DFT results

When FeSe2 (Pnnm) is measured, the volume is 16.58 Å³/atom (diffraction).
Task: estimate the LDA result for orthorhombic FeSe2.
Answer: mean atomic volume 15.7 Å³/atom

Task: estimate the r²SCAN result for Al2PAs [Ima2].
Answer: bulk modulus 83 GPa